Simulation summary

Formula	Space group	System	Method	Remark	Result	lab value
As1 Ga2 In3 P4(11-20)	R3m, No. 160	t_film = 8.2 Å	GGA-PBE	-	IP 5.2 eV	-
Hg3 Se1 Te4 Zn2	Cm, No. 8	neutral selenium-on-mercury antisite (site 2 of 3), 30-atom simulation cell	GGA-PBE	-	calculated widest gap in the density of states around EF 0.207 eV; calculated HOMO-LUMO gap 0.207 eV	-
Hf3 N4 Ti3	R32, No. 155	neutral native titanium interstitial, 40-atom simulation cell	LAK	-	mean density of states in a window of roughly ±0.4 eV centred on EF 0.388 states/eV per atom	-
TiO2(B)	C2/m	-	MACE-MPA-0+D3(BJ) (machine-learned potential)	-	volume 12 A^3/atom	TiO2 (P42/mnm): volume = 10.41 Å³/atom (diffraction)
Pb5 S3 Se1 Te1(11-20)	R3m, No. 160	t_film = 8.6 Å	PW91	doubtful: it includes the strain energy of another functional's geometry	surface energy per unit area 0.3 J m⁻²	-
cotunnite-type SrH2	-	neutral lithium at an interstitial site, supercell of 24 atoms, under hydrogen-rich conditions	r2SCAN+rVV10	doubtful: it includes the strain energy of another functional's geometry	energy of formation 1.8 eV	-
B20 NiSi(001)	P2_13, No. 198	t_film = 6.7 Å	DFT-LDA	-	mean density of states in a window of roughly ±0.2 eV centred on EF 0.377 states/eV per atom	-
C1 Nb1 V1(11-20)	P3m1, No. 156	t_film = 7.6 Å	PET-OMat-S (machine-learned potential)	-	surface energy per unit area 2.9 J m⁻²	-
Cl1 Te1 Y1(11-20)	P6_3mc, No. 186	t_film = 8.5 Å	rSCAN	-	IP 5.6 eV	-
In2Ga4AsP5	Cm	-	DFT-LDA	-	calculated band gap Eg 0.7 eV	-
Lu1 O1 Rb1 S1(11-20)	R3m, No. 160	t_film = 7.4 Å	GGA-PBEsol	-	electron affinity 1.5 eV	-
Hf1 Si2 Ti1(100)	Pmn2_1, No. 31	t_film = 5.5 Å	r²SCAN	doubtful: it includes the strain energy of another functional's geometry	surface energy per unit area 2.0 J m⁻²	-
Cs2 F6 Mo1 Tl1(110)	Fm-3m, No. 225	t_film = 6.8 Å	r²SCAN	-	highest spin magnetic moment among all atomic sites 1.641 Bohr magnetons	-
As1 Ga2 In2 P1 Sb2	Pm, No. 6	-	GGA-PBE	-	volume 29 A^3/atom	-
anatase-type ZrO2	I41/amd	(110) surface, 7.1 Å film	rSCAN	doubtful: it includes the strain energy of another functional's geometry	surface energy per unit area 1.8 J m⁻²	ZrO2 (monoclinic, P21/c): mean surface energy = 3.4 J/m² (surface enthalpy, anhydrous surface, averaged over facets, calorimetry on nanoparticles)
cubic InP(110)	F-43m, No. 216	t_film = 8.4 Å	GGA-PBEsol	doubtful: it includes the strain energy of another functional's geometry	surface energy per unit area 0.7 J m⁻²	surface energy = 0.86 J/m² (single crystal, (110) face, indentation bend fracture)
Cu1 Ta1 Zr1(100)	I4mm, No. 107	t_film = 8.6 Å	r2SCAN+SOC	-	mean density of states in a window of roughly ±0.2 eV centred on EF 0.931 states/eV per atom	-
Al1 As2 Ga3 P2	Cmm2, No. 35	-	PBE0@PBE	-	calculated band gap Eg 2.5 eV	-
ZnSnN2	R3m	(11-20) surface, 6.8 Å film	GGA-PBE	-	electron affinity 4.9 eV	-
O4 Ta1 Y1	P2_1/c, No. 14	-	GGA-PBE	-	crystal density 6.910 g/cm^3; average nearest-neighbor distance 2.027 angstrom; unit cell dimension a 5.898 angstrom; b-axis lattice constant 4.992 angstrom; lattice constant c 5.819 angstrom; conventional-cell β 110.6 degrees	O4 Ta1 Y1 (phase not stated): density = 7.5 g/cm³ (Nb-activated phosphor)
B1 Co1(100)	Pnma, No. 62	t_film = 7.6 Å	GGA-PBEsol	-	calculated band gap Eg 0.0 eV	bulk B1 Co1 (Pnma): band gap = 0 eV (a metal, no gap)
Al3 As2 P1	I-4m2, No. 119	-	GGA-PBE	-	lowest optical phonon frequency at Γ (imaginary shown as negative) 92.47 cm⁻¹; ⟨ε∞⟩ 9.064; directionally averaged long-wavelength refractive index 3.011	-
Hf1 O8 Ti1 Zr2	C222, No. 21	neutral oxygen vacancy (next to 1 Hf, 1 Ti and 1 Zr), 36-atom simulation cell	r²SCAN	-	average nearest-neighbor outward relaxation at the defect site 0.023 angstrom; greatest distance moved by any host atom 0.102 angstrom	-
C1 Ge3(11-20)	P3m1, No. 156	t_film = 5.4 Å	GGA-PBEsol	-	mean density of states in a window of roughly ±0.2 eV centred on EF 0.582 states/eV per atom	-
Si2CGe	R3m	(11-20) surface, 6.7 Å film	PET-MAD-S 1.6 (machine-learned potential)	doubtful: the cells may differ in a second way, such as a distortion that only some of them made, so their differences needn't come from the stated change	surface energy per unit area 0.7 J m⁻²	-
Ba1 O9 Si3 Ti1	P-6c2, No. 188	neutral titanium-on-silicon antisite, 28-atom simulation cell	r2SCANh	-	calculated widest gap in the density of states around EF 4.613 eV; calculated HOMO-LUMO gap 4.613 eV	-
Al2 Ga1 In3 N6	P3m1, No. 156	silicon at the nitrogen position (next to 3 Al and 1 In), 1/18 substitution	GGA-PBE	-	M_tot per cell 0.996 Bohr magnetons; highest spin magnetic moment among all atomic sites 0.193 Bohr magnetons	-
Mn1 S1	R-3m, No. 166	-	HSE	-	calculated widest gap in the density of states around EF 2.609 eV; calculated HOMO-LUMO gap 2.609 eV; highest spin magnetic moment among all atomic sites 4.384 Bohr magnetons	Mn1 S1 (α, Fm-3m): ordered moment = 5 μB (for Mn, low temperature, neutron diffraction)
Cl6 Cs5 Rb1	P-3m1, No. 164	neutral chlorine vacancy (site 1 of 3), 36-atom simulation cell, with respect to the elemental phases	PBE+D3	doubtful: it includes the strain energy of another functional's geometry	energy of formation 5.8 eV	-
C1 Hf1 N1 Zr1(11-20)	R3m, No. 160	t_film = 8.1 Å	rev-vdW-DF2	-	mean density of states in a window of roughly ±0.2 eV centred on EF 0.269 states/eV per atom	-
Cd1 Mg1 O6 Sn2	R3, No. 146	aluminum at the tin position (site 2 of 2), 25% Al doping	GGA-PBE	-	M_tot per cell 1 Bohr magnetons; highest spin magnetic moment among all atomic sites 0.145 Bohr magnetons	-
Ge5 N8 Si1	Pm, No. 6	neutral germanium vacancy (site 2 of 5), 28-atom simulation cell, with respect to the elemental phases	GGA-PBE	-	energy of formation 8.7 eV	-